Computed values

DFT (LDA) predicts that CoFe3S2Se2 (#6) has a DOS within ~0.2 eV of EF of 0.784 states/eV per atom.

DFT (LDA) gives double perovskite MoVSr2O6 (remark: not the ground state; doubtful) a DOS within ~0.2 eV of EF of 0.351 states/eV per atom.

DFT (PBEsol) gives LaSbN2Br2 (#25) (remark: doubtful) a DOS within ~0.2 eV of EF of 0.257 states/eV per atom.

r²SCAN+rVV10 predicts that ordered W0.5Mo0.5Se3 (#38) has a DOS within ~0.2 eV of EF of 0.457 states/eV per atom.

DFT (PBE) predicts that RhCuAl2 (Fm-3m) has a DOS within ~0.2 eV of EF of 0.360 states/eV per atom, a Fermi velocity averaged over the Fermi surface of 8.372 10⁵ m/s, a G_Hill of 49.88 GPa, an E_Hill of 135.2 GPa, an elastic stiffness coefficient c11 of 180.3 GPa and an elastic stiffness coefficient c12 of 144.0 GPa.

DFT (PBEsol) gives Se (#51) (-1.2% equibiaxial strain in (100)) a DOS within ~0.2 eV of EF of 0.471 states/eV per atom, a total energy per atom referenced to zero strain of 2.153 meV atom⁻¹ and an average in-plane stress (σxx + σyy)/2 (tensile > 0) of -1.019 GPa.

DFT (PBE) predicts that SnSeTe (#164) (at the lattice parameters of WSeTe) has a DOS within ~0.2 eV of EF of 0.562 states/eV per atom.

DFT (PBEsol) predicts that Cr6BSnSi (P-6) has a DOS within ~0.2 eV of EF of 0.892 states/eV per atom.

DFT (PBE) gives CuPt (#38) a DOS within ~0.2 eV of EF of 0.805 states/eV per atom and a Fermi velocity averaged over the Fermi surface of 4.591 10⁵ m/s.

LAK gives W6NiZn (Pm-3) a DOS within ~0.2 eV of EF of 0.699 states/eV per atom.

DFT (PBEsol) predicts that CuNd2O4 (#139) (uniaxial strain ε = +3% along [100]) has a DOS within ~0.2 eV of EF of 1.634 states/eV per atom, a spin polarization near EF of 95.30 %, a largest local magnetic moment (spin contribution) of 2.721 μ_B, a total energy per atom referenced to zero strain of 6.432 meV atom⁻¹ and a σ (uniaxial, tension positive) of 5.437 GPa. When unstrained CuNd2O4 (I4/mmm) is measured, the ordered moment is 1.3 μB (for Nd, 0.4 K, neutron diffraction).

DFT (PBE) predicts that PtCoB2 (Pmn21) (on the lattice of FeCoB2) has a DOS within ~0.2 eV of EF of 0.535 states/eV per atom.

vdW-DF-cx gives Mo4V (#69) (uniaxial strain ε = -4.5% along [100]) a DOS within ~0.2 eV of EF of 0.601 states/eV per atom.

DFT (PBEsol) predicts that AlCu2Ni (#216) (at 3 gigapascals) has a DOS within ~0.2 eV of EF of 0.390 states/eV per atom and a Fermi velocity averaged over the Fermi surface of 8.242 10⁵ m/s.

DFT (LDA) gives AlB3N3Sb (#156) a DOS within ~0.2 eV of EF of 0.110 states/eV per atom.

DFT (PBE) gives NbZr2TiSi4 (#47) a DOS within ~0.2 eV of EF of 0.527 states/eV per atom.

DFT (PBE) predicts that RhCo2Pt3 (P4/mmm) (+1% uniaxial strain along [100], other dimensions held) has a DOS within ~0.2 eV of EF of 1.365 states/eV per atom, a spin polarization near EF of -18.27 %, a largest local magnetic moment (spin contribution) of 1.993 μ_B, a total energy per atom referenced to zero strain of 1.837 meV atom⁻¹ and a σ (uniaxial, tension positive) of 3.964 GPa.

vdW-DF predicts that ZnCu2MgO4 (#6) has a DOS within ~0.2 eV of EF of 0.770 states/eV per atom, a spin polarization near EF of -6.99 % and a largest local magnetic moment (spin contribution) of 0.066 μ_B.

DFT (PBE) gives ilmenite TiFeO3 (R-3) a DOS within ~0.2 eV of EF of 0.391 states/eV per atom, a spin polarization near EF of -100 % and a largest local magnetic moment (spin contribution) of 3.614 μ_B. When it is measured, the ordered moment is 4 μB (for Fe, approximate, neutron diffraction).

DFT (PBEsol) gives HgB2CSn (Pmn21) (on the lattice of HgB2CGe) a DOS within ~0.2 eV of EF of 0.282 states/eV per atom.

DFT (r2SCAN) predicts that MoCrN2 (#164) (-1.2% equibiaxial strain in (0001)) (remark: doubtful) has a DOS within ~0.2 eV of EF of 0.637 states/eV per atom and a Fermi velocity averaged over the Fermi surface of 4.632 10⁵ m/s.

RPBE predicts that L12 MnNi3 (Pm-3m) (-2.25% biaxial strain in the (001) plane) has a DOS within ~0.2 eV of EF of 1.029 states/eV per atom, a Fermi velocity averaged over the Fermi surface of 2.566 10⁵ m/s, a spin polarization near EF of 6.87 % and a largest local magnetic moment (spin contribution) of 3.116 μ_B. Experiment gives unstrained MnNi3 (Pm-3m) an ordered moment of 3.2 μB (for Mn, ordered alloy).

rSCAN predicts that Ru2Ta3 (#123) (at 3 gigapascals) has a DOS within ~0.2 eV of EF of 0.931 states/eV per atom.

DFT (r2SCAN) gives Ni2HfSi2 (#139) (+1.6% equibiaxial strain in (001)) a DOS within ~0.2 eV of EF of 0.456 states/eV per atom, a total energy per atom referenced to zero strain of 4.851 meV atom⁻¹ and an average in-plane stress (σxx + σyy)/2 (tensile > 0) of 3.616 GPa.

DFT (PBE) gives Co2TaTi (#123) a DOS within ~0.2 eV of EF of 0.869 states/eV per atom, a Fermi velocity averaged over the Fermi surface of 2.670 10⁵ m/s, a G_Hill of 71.79 GPa, an E_Hill of 192.8 GPa, an elastic stiffness coefficient c11 of 312.6 GPa and an elastic stiffness coefficient c12 of 146.2 GPa.

DFT (PBE) predicts that Ni3AgBi (P-6m2) (on the lattice of Ni3InBi) has a DOS within ~0.2 eV of EF of 0.769 states/eV per atom.

revPBE gives face-centered cubic Au a DOS within ~0.2 eV of EF of 0.281 states/eV per atom and a Fermi velocity averaged over the Fermi surface of 13.52 10⁵ m/s.

DFT (PBE) predicts that AlCu3 (#123) (uniaxial strain ε = -3% along [001]) has a DOS within ~0.2 eV of EF of 0.302 states/eV per atom and a Fermi velocity averaged over the Fermi surface of 10.06 10⁵ m/s.

DFT (PBEsol) gives PbSb (#225) (remark: doubtful: the k-mesh, or the interpolation on it, may be too coarse) a DOS within ~0.2 eV of EF of 0.734 states/eV per atom and a Fermi velocity averaged over the Fermi surface of 11.38 10⁵ m/s.

WC gives TiZrSiGe (#25) (uniaxial strain ε = +1.5% along [100]) a DOS within ~0.2 eV of EF of 0.531 states/eV per atom and a Fermi velocity averaged over the Fermi surface of 3.596 10⁵ m/s.

DFT (r2SCAN) predicts that wüstite (FeO) has a DOS within ~0.2 eV of EF of 0.588 states/eV per atom, a Fermi velocity averaged over the Fermi surface of 3.315 10⁵ m/s, a spin polarization near EF of -99.97 % and a largest local magnetic moment (spin contribution) of 3.676 μ_B. Experiment gives it an ordered moment of 4.03 μB (for Fe, for the composition Fe₀.₉₉O, at 8 K, by neutron diffraction, on a powder).

DFT (PBEsol) predicts that RuZrSr2O6 (#87) (at 3 gigapascals) has a DOS within ~0.2 eV of EF of 0.258 states/eV per atom, a spin polarization near EF of -91.07 % and a largest local magnetic moment (spin contribution) of 1.384 μ_B.